| Formula | Space group | System | Method | V/N [Å^3/atom] | experiment |
|---|---|---|---|---|---|
| tetragonal WSi2 | I4/mmm | +1% uniaxial strain along [001] | PET-OMat-S (machine-learned potential) | 14 | unstrained WSi2 (I4/mmm): volume = 13.48 Å³/atom (diffraction) |